With GGA-PBEsol, we obtain for AlCuNiNb (space group I-4m2) an average volume per atom of 13 Å^3/atom.
With SOGGA, we obtain for Li3PTe4 (space group Pmn2_1) an average volume per atom of 28 Å^3/atom.
Calculations on InNiCoSb (space group Pmma) with r²SCAN yield an average volume per atom of 17 Å^3/atom.
With bond-order (force field), we obtain for CdZn2Te3 (space group Cmc2_1) an average volume per atom of 29 Å^3/atom.
Calculations on NiIr3 (space group P-6m2) with MACE-MPA-0 (machine-learned potential) yield an average volume per atom of 14 Å^3/atom.
With GGA-PBEsol, we obtain for Ru3Mo (space group Cmcm) an average volume per atom of 14 Å^3/atom.
With r²SCAN, we obtain for La2Pd2SiAs (space group P-6m2) an average volume per atom of 23 Å^3/atom.
With r²SCAN, we obtain for Li3Ag2Au4 (space group C2/m) an average volume per atom of 16 Å^3/atom.
Calculations on Cu2La4O (space group I4/mmm) with SevenNet-0 (machine-learned potential) (remark: doubtful: it relaxed to a cell whose proportions differ from the given one's by over 8%) yield an average volume per atom of 26 Å^3/atom.
Calculations on ZnGePAs (space group Cc) with PET-MAD-S 1.6 (machine-learned potential) yield an average volume per atom of 21 Å^3/atom.
Calculations on BaSrCaLaTe4 (space group P2/m) with BEEF-vdW yield an average volume per atom of 38 Å^3/atom.
With HSEsol+SOC, we obtain for Sc6AsP2Sb3 (space group C2/m) an average volume per atom of 21 Å^3/atom.
Calculations on HfH2S2 (space group C2/m) with r2SCAN+D3(BJ) yield an average volume per atom of 19 Å^3/atom.
With r²SCAN, we obtain for Ga2ZnAuBa (space group I-4m2) an average volume per atom of 22 Å^3/atom.
With GGA-PBEsol, we obtain for Al3Cu2NiHf2Sc (space group Amm2) an average volume per atom of 16 Å^3/atom.
With r²SCAN, we obtain for Al4YLaCa2Si4 (space group C2/m) an average volume per atom of 22 Å^3/atom.
With r²SCAN, we obtain for AgLiBi2Ba2S2Se4 (space group Amm2) an average volume per atom of 27 Å^3/atom.
Calculations on Au2Ag4Pd3Mn2 (space group C2/m) with r²SCAN yield an average volume per atom of 16 Å^3/atom.
Calculations on WCoSr2O6 (space group I4/m) with r²SCAN (remark: not the ground state) yield an average volume per atom of 12 Å^3/atom. When WCoSr2O6 (P21/c) is measured, the volume is 12.39 Å³/atom (diffraction).
With DFT-LDA, we obtain for montroydite (HgO) (space group Pnma) (remark: doubtful: it relaxed to a cell whose proportions differ from the given one's by over 8%) an average volume per atom of 14 Å^3/atom. Experiment gives HgO (Pnma) a volume of 16.07 Å³/atom (diffraction).
With MACE-MPA-0 (machine-learned potential), we obtain for RbTlLiMnH6 (space group P3m1) an average volume per atom of 13 Å^3/atom.
Calculations on Ni3PtCr (space group C2/m) with r²SCAN yield an average volume per atom of 12 Å^3/atom.
With EAM (force field), we obtain for CuPd2Ta (space group I4/mmm) (remark: doubtful: it relaxed to a cell whose proportions differ from the given one's by over 8%) an average volume per atom of 15 Å^3/atom.
Calculations on Ir2HfSc (space group I4/mmm) with GGA-PBEsol yield an average volume per atom of 17 Å^3/atom.